First-principles data

Compound  Space group  System  experiment  Functional  Remark  Result
MnNiS2  Fd-3m  -  -  PET-OMat-S (machine-learned potential)  -  mean atomic volume 14.5 Å^3/atom
CuPt-ordered InGaAs2  R3m  -  -  DFT-PBEsol  -  mean atomic volume 25.5 Å^3/atom
monoclinic CsCoCrF6  C2/m, no. 12  -  -  DFT (r2SCAN)  -  maximum spin magnetic moment on a single atom 2.880 μ_B
tetragonal SnSi3  P-4m2, no. 115  -  -  DFT-PBE  -  bulk modulus K 70 GPa
trigonal CdZnS2  P3m1, no. 156  (0001) biaxial strain, ε = +2.4%  -  mBJ  -  computed minimum direct energy gap 2.941 eV
cubic LuMg3  Pm-3m, no. 221  -  -  DFT-PBEsol  -  bulk modulus K 43 GPa
orthorhombic AlBNSb  Pmm2, no. 25  -  -  revPBE  -  electronic density of states near the Fermi level (within about 0.2 eV) 0.262 states/eV per atom; avg. Fermi velocity vF 6.924 10⁵ m/s
cubic Ti  Im-3m, no. 229  -  volume 17.68 Å³/atom (298 K, diffraction)  revPBE  -  mean atomic volume 17.7 Å^3/atom
trigonal LaYO3  P-3m1, no. 164  -  -  DFT-PBEsol  -  computed E_gap 3.92 eV
InN  -  -  band gap 0.7 eV (photoluminescence)  B3LYP  -  computed E_gap 1.00 eV
hexagonal LiAlPI  P63mc, no. 186  (0001) biaxial strain, ε = -2%  -  DFT-PBEsol  -  mean atomic volume 24.9 Å^3/atom
MoAsBr  R3m  at 0.5 GPa  -  PET-MAD-S 1.6+D3(BJ) (machine-learned potential)  -  lowest optical-branch frequency at the BZ center (negative for an imaginary mode) 144.6 cm-1
LiAlIr4O8  F-43m  -  -  DFT (LDA)  -  CBM effective mass 0.53 m_0
CaAl2C2  P2/m  -  -  WC  -  elastic Debye temperature θD 618.9 K
Ge  -  -  volume 22.64 Å³/atom (298 K, diffraction)  PET-MAD-S 1.6 (machine-learned potential)  -  mean atomic volume 23.0 Å^3/atom
ZnTe  -  ε_[110] = -1.5%, uniaxial  unstrained ZnTe (F-43m): static permittivity 10.1  DFT-PBE  doubtful  static dielectric constant ε0 12.0
In3Al2GaSe6  -  nanosheet, +2.25% in-plane biaxial strain  -  DFT-PBEsol  -  strain energy 7.509 meV per atom; mean normal membrane stress (tension positive) 1.625 N/m
KYTi2O6  P4/mmm  at 1.5 GPa  -  DFT-PBE  -  mean atomic volume 11.7 Å^3/atom
beta-Ge3N4  P63/m  -1.5% biaxial strain in the (0001) plane  -  DFT-PBEsol  -  lowest optical-branch frequency at the BZ center (negative for an imaginary mode) 104.0 cm-1; average ε∞ 5.114
GaN  -  (0001) biaxial strain, ε = +1.2%  unstrained GaN (P63mc): highest zone-centre phonon 692 cm⁻¹ (300 K, inelastic x-ray scattering)  Stillinger-Weber (force field)  without LO-TO splitting  top zone-centre optical mode 855 cm-1
trigonal Ga3AlN4  P3m1, no. 156  external pressure of 5 GPa  -  GFN1-xTB (tight binding)  -  mean atomic volume 12.2 Å^3/atom
monoclinic Sc3AlN4  C2/m, no. 12  [100], [010] shear strain component = +6.75%  -  DFT-PBE  -  avg. NN distance rNN 2.105 Å; shortest bond length from Al to its first coordination sphere 2.042 Å; largest Al–ligand distance in the first coordination shell 2.237 Å
MoW2Se6  -  nanosheet  -  LDA+SOC  -  CBM depth below vacuum 3.88 eV
trigonal InAuSb2  P3m1, no. 156  -  -  PET-OMat-S (machine-learned potential)  -  lowest optical-branch frequency at the BZ center (negative for an imaginary mode) 41.15 cm-1